## In3Al2P5 in I-4m2, +1% biaxial strain in the (001) plane
DFT-r2SCAN results
strain normal to the (001) plane: -1.073 %

## monoclinic KMgCuS2 in No. 13, 1.5 GPa
PET-OMat-S+D3(BJ) (machine-learned potential) results
remark: doubtful; without LO-TO splitting
highest zone-center phonon frequency: 424 cm-1

## tetragonal Sr2CuAuO4 in No. 123
DFT-PBEsol results
transverse speed of sound in a polycrystal: 2.184 km/s
elastic Debye temperature: 296.6 K

## orthorhombic Ca3SeC3 in No. 65, +1.5% strain along [010], no Poisson relaxation
DFT-HSE06 results
calculated band gap: 1.03 eV

## AgCuTlInSe4 in I-4
PET-OMat-S (machine-learned potential) results
bulk modulus: 46 GPa

## Pd5CdAs in P4/mmm, on the lattice of Pd5InAs
DFT-HSE06 results
density of states within about 0.2 eV of the Fermi level: 0.258 states/eV per atom

## Si3C in P-4m2
DFT-PBEsol results
volume: 14.5 Å³/atom

## tetragonal In2S2Se in No. 109
DFT-r2SCAN results
formation energy: -0.71 eV/atom

## orthorhombic KHg2InSe4 in No. 23
DFT-HSE06 results
volume: 32.5 Å³/atom

## Ba2SiGeO6 in Fm-3m
RPA@r²SCAN results
formation energy: -2.59 eV/atom

## tetragonal Mg2PbZnSe4 in No. 121
DFT-HSE06 results
lattice constant a: 6.221 Å
lattice constant c: 11.73 Å
density: 4.661 g/cm³
mean distance to the nearest neighbour: 2.568 Å
mean distance from Mg to its 4 nearest neighbours: 2.600 Å

## monoclinic CuBi3O6 in No. 10
DFT-PBEsol results
bulk modulus: 96 GPa

## monoclinic Ba2SrLaO4 in No. 12
MACE-MPA-0 (machine-learned potential) results
shear modulus (Hill average): 40.78 GPa
Young's modulus (Hill average): 102.3 GPa
highest zone-centre vibration of the computed cell: 312.2 cm⁻¹
energy of mixing from Ba3LaO4 and Sr3LaO4 in the C2/m structure: -3.063 meV/atom
Poisson's ratio (Hill average): 0.254
longitudinal speed of sound in a polycrystal: 4.583 km/s

## Ba3Mg3SbAs2H3 in R3
PET-MAD-S 1.6 (machine-learned potential) results
formation energy: -0.96 eV/atom

## KScS2 in P-3m1
DFT-PBEsol results
lowest optical phonon at the zone centre (negative if imaginary): 97.96 cm⁻¹
mean electronic relative permittivity: 5.754
long-wavelength refractive index (mean over directions): 2.399
birefringence (extraordinary less ordinary index): -0.419

## tetragonal YV2Sn2 in No. 139
DFT-HSE06 results
remark: doubtful: the cell is unstable against strain in DFT
bulk modulus: 108 GPa

## hexagonal RhSn in No. 194
DFT-PBEsol results
density of states within about 0.2 eV of the Fermi level: 0.373 states/eV per atom
mean Fermi velocity: 7.798 10⁵ m/s
Drude plasma energy (mean over directions): 6.120 eV
Drude plasma energy (in the basal plane): 6.902 eV
resistivity times mean free path, ρλ (mean over directions): 11.44 10⁻¹⁶ Ω m²
resistivity times mean free path, ρλ (in the basal plane): 9.156 10⁻¹⁶ Ω m²

## orthorhombic KTiF5 in No. 71
DFT (LDA) results
remark: doubtful
hole mass (harmonic mean over directions): 9.033 m_e

## SrZnSi2N4 in I-4
DFT-HSE06 results
calculated smallest direct gap: 3.268 eV

## CsAg3Se2 in P-3m1
LDA (VWN) results
calculated band gap: 1.78 eV

## Sc2SbP in P63/mmc
DFT-HSE06 results
density of states within about 0.2 eV of the Fermi level: 0.171 states/eV per atom
shear modulus (Hill average): 52.89 GPa
Young's modulus (Hill average): 131.6 GPa
elastic constant C11: 135.4 GPa
elastic constant C12: 48.36 GPa
elastic constant C13: 64.13 GPa

## cubic MgScIrSn in No. 216
PET-OMat-S (machine-learned potential) results
volume: 18.0 Å³/atom

## tetragonal Ni2CrS4 in No. 121
DFT-HSE06 results
calculated band gap: 0.00 eV

## FePd in I41/amd, +1% biaxial strain in the (001) plane
DFT-HSE06 results
density of states within about 0.2 eV of the Fermi level: 0.606 states/eV per atom
spin polarisation near the Fermi level: -62.29 %
largest spin moment on one atom: 3.513 μB
energy relative to the unstrained cell: 1.063 meV/atom
mean in-plane stress, positive in tension: 1.389 GPa
experimental value: unstrained FePd (CuAuI type, P4/mmm): ordered moment = 2.85 μB (for Fe)

## CaZnAsCl in R-3m
rVV10 results
calculated smallest direct gap: 0.669 eV

## monoclinic Bi2Te3 in No. 12
HSE06+D3(BJ) results
remark: doubtful: it includes the strain energy of another functional's geometry
formation energy: -0.17 eV/atom
experimental value: Bi2Te3 (R-3m): formation enthalpy = -79.21 kJ/mol (powder, 298 K, EMF of concentration cells)

## rhombohedral Y2IrNi3 in No. 166
SOGGA11 results
formation energy: -0.58 eV/atom

## HInSe2 in R3m
DFT-PBEsol results
volume: 23.4 Å³/atom

## orthorhombic ordered Mo0.5W0.5TiSi2 in No. 25
DFT-r2SCAN results
volume: 14.8 Å³/atom

## rhombohedral CdAl4P4S in No. 160
r²SCAN+D4 results
formation energy: -0.76 eV/atom

## trigonal Zn3Se2Te in No. 156
PBEsol+U+D4 results
lowest optical phonon at the zone centre (negative if imaginary): 40.00 cm⁻¹

## rhombohedral InFeB2O6 in No. 148, -2% axial strain in the [11-20] direction
r²SCAN+rVV10 results
remark: not the ground state
net magnetic moment: 0.50 μB/atom